First-principles data

- tetragonal VMoO5 in P4/n, Au_Mo center, substitution level 1/4: vdW-DF-cx density of states N(E) averaged over approximately EF ± 0.4 eV 0.094 states/eV per atom, spin polarization around the Fermi energy -5.55 %, total spin moment ms of the cell 0.984 μ_B, largest atomic spin magnetic moment 0.475 μ_B
- hexagonal TiS in P-6m2, Zr_Ti center, substitution level 1/18: r²SCAN+SOC density of states N(E) averaged over approximately EF ± 0.4 eV 0.271 states/eV per atom
- tetragonal FeBi2O6 in P42/mnm, Ti_Bi center, substitution level 1/8: HSE density of states N(E) averaged over approximately EF ± 0.4 eV 0.075 states/eV per atom, spin polarization around the Fermi energy -34.01 %, total spin moment ms of the cell 17.91 μ_B, largest atomic spin magnetic moment 4.189 μ_B
- hexagonal CoPtNi6 in P-6m2, neutral Pt_Ni center (site 2 of 2), periodic cell with 24 atoms: r²SCAN density of states N(E) averaged over approximately EF ± 0.4 eV 1.251 states/eV per atom, spin polarization around the Fermi energy -74.59 %, total spin moment ms of the cell 19.96 μ_B, largest atomic spin magnetic moment 2.107 μ_B
- monoclinic Nb9Pd25Au2 in C2, far configuration: r²SCAN density of states N(E) averaged over approximately EF ± 0.4 eV 0.497 states/eV per atom
- cubic VMn2Ga in Fm-3m: r²SCAN (remark: doubtful) density of states N(E) averaged over approximately EF ± 0.4 eV 0.464 states/eV per atom, spin polarization around the Fermi energy 2.86 %, largest atomic spin magnetic moment 3.381 μ_B; vs expt.: ordered moment = 1.28 μB (for Mn, with roughly 8% anti-site disorder, at 6 K, by neutron diffraction)
- SnGe11 in P1, Al substituting for Ge (site 9 of 11), 1 in 33: GFN1-xTB (tight binding) density of states N(E) averaged over approximately EF ± 0.4 eV 0.149 states/eV per atom
- orthorhombic La2Ni3IrGe4 in Cmm2, As_Ge center (next to 2 Ir and 2 Ni), substitution level 1/12: optB88-vdW density of states N(E) averaged over approximately EF ± 0.4 eV 0.677 states/eV per atom
- triclinic Sn4Ge3 in P1, neutral Va_Ge center (site 5 of 6), periodic cell with 28 atoms: r²SCAN density of states N(E) averaged over approximately EF ± 0.4 eV 0.246 states/eV per atom
- orthorhombic ZrNbMo in Imma, W_Mo center, 25% W-doped: TM density of states N(E) averaged over approximately EF ± 0.4 eV 1.092 states/eV per atom
- monoclinic Ti4RuNi3Si4 in Pm: r²SCAN+SOC density of states N(E) averaged over approximately EF ± 0.4 eV 0.645 states/eV per atom
- trigonal Si3C in P-3m1, neutral Va_C center, periodic cell with 32 atoms: r²SCAN density of states N(E) averaged over approximately EF ± 0.4 eV 0.150 states/eV per atom